First-principles data

rhombohedral Al4C3 in R-3m by HSE06 hybrid DFT => volume 11.4 Å³ per atom [experiment: volume = 11.42 Å³/atom (diffraction)]
indium aluminum gallium sulfide In2AlGaS4 in #1 by DFT (PBEsol) => mean electron mass 0.23 electron masses
Ag2AuPt3Pd4La2 in #6 by r2SCAN meta-GGA => density 12.59 g/cm³, mean distance to the nearest neighbour 2.836 Å, lattice constant a 5.408 Å, lattice constant b 5.409 Å, lattice constant c 7.671 Å, β of the conventional cell 90.14 °
AlIr2Sn2 in P-3m1 by vdW-DF-cx => energy of formation -0.42 eV per atom
Na2AsF5 in #107 by r2SCAN meta-GGA => hole mass (harmonic mean over directions) 3.021 m_e
Sn3TiS5Se3 in #160, on the lattice of ZrSn3S5Se3 by HSE06 hybrid DFT => computed smallest direct gap 0.921 eV
rubidium lithium bromide RbLiBr2 in #71, -0.75% uniaxial strain along [100] by DD-r2SCANH => computed smallest direct gap 7.319 eV
Zn3Cd2S2Te3 in #160, +1.6% biaxial strain in the (0001) plane by HSE06 hybrid DFT => lattice constant a 4.333 Å, lattice constant c 51.96 Å, density 5.118 g/cm³, mean distance to the nearest neighbour 2.572 Å, shortest distance from Zn to its first shell of neighbours 2.341 Å, longest distance from Zn to its first shell of neighbours 2.662 Å
Zn5Mg3S5Te3 in #156 by r2SCAN+rVV10+SOC (remark: doubtful: it includes the strain energy of another functional's geometry) => energy of formation -0.99 eV per atom
Al2Cs2SeS3 in #6 by vdW-DF-cx (remark: doubtful) => hole mass (harmonic mean over directions) 3.239 m_e
Rb3SbTe3 in R3m, on the lattice of Cs3SbTe3 by B3PW91 => computed band gap 2.32 eV
Sn2STeSe2 in #8 by AFQMC => cohesive energy 3.207 eV/atom
CdHg3S3Se in R3m by DFT (PBEsol) => elastic constant C44 13.53 GPa, Poisson's ratio (Hill average) 0.377, longitudinal speed of sound in a polycrystal 3.341 km/s, transverse speed of sound in a polycrystal 1.487 km/s, elastic Debye temperature 168.2 K
lead cadmium telluride PbCdTe2 in #156 by rVV10 => hole mass (harmonic mean over directions) 0.575 m_e
La4Sn3Ge in Cm by r2SCAN meta-GGA => density of states within about 0.4 eV of the Fermi level 0.721 states/eV per atom, highest zone-centre vibration of the computed cell 151.6 cm⁻¹, energy of mixing from LaSn and LaGe in the Cmcm structure 19.01 meV/atom
copper cadmium gallium sulfide CuCdGaS3 in #8, -1.5% biaxial strain in the (001) plane by HSE06 hybrid DFT => volume 20.7 Å³ per atom
Ba2SbBr in #123 by MACE-MPA-0 (machine-learned potential) => lowest optical phonon at the zone centre (negative if imaginary) 40.39 cm⁻¹
NbVAl in Imma by PET-OMat-S (machine-learned potential) => bulk modulus 154 GPa
hafnium copper hydride Hf2CuH2 in #139 by r2SCAN+SOC => energy of formation -0.36 eV per atom
yttrium scandium indium nitride YSc4InN6 in #164 by r2SCAN-L => mean electron mass 0.37 electron masses
sodium terbium oxide NaTbO2 in #141, +1% biaxial strain in the (001) plane by r2SCAN meta-GGA => volume 13.9 Å³ per atom
intermetallic NbRu7 in #42 by r2SCAN meta-GGA => density of states within about 0.2 eV of the Fermi level 0.838 states/eV per atom
intermetallic HfCo3 in #221 by r2SCAN+SOC => density of states within about 0.2 eV of the Fermi level 0.981 states/eV per atom, largest spin moment on one atom 1.176 μB, largest orbital moment on one atom, in size 0.062 μB
gallium niobium oxide GaNbO4 in #216 by r2SCAN meta-GGA => volume 25.1 Å³ per atom [experiment: GaNbO4 (C2): volume = 12.59 Å³/atom (diffraction)]
cobalt nickel aluminum germanide Co2Ni4AlGe5 in #139 by optB88-vdW => density of states within about 0.4 eV of the Fermi level 0.552 states/eV per atom, spin polarisation near the Fermi level -15.55 %, largest spin moment on one atom 0.469 μB
CuAgZnSnS4 in I-4 by DFT (PBEsol) => lowest optical phonon at the zone centre (negative if imaginary) 53.70 cm⁻¹
AuCa2O2Br in #166 by HSE06 hybrid DFT => computed band gap 4.07 eV
Zn2Cd2SeTe3 in #115 by DFT (PBEsol) => energy of formation -0.42 eV per atom
Zr3Sn in P63/mmc by DFT (PBEsol) => volume 21.5 Å³ per atom [experiment: Zr3Sn (Pm-3n): volume = 22.31 Å³/atom (diffraction)]
BiSb3Te6 in #160 by HSE06 hybrid DFT => computed smallest direct gap 0.510 eV [experiment: BiSb3Te6 (alloy, R-3m): band gap = 0.17 eV (FTIR absorption edge)]
SnSi3Ge6 in Cm by DFT (PBEsol) => bulk modulus 71 GPa
lutetium vanadium sulfide LuVS4 in #15 by SevenNet-0 (machine-learned potential) => energy of formation -1.12 eV per atom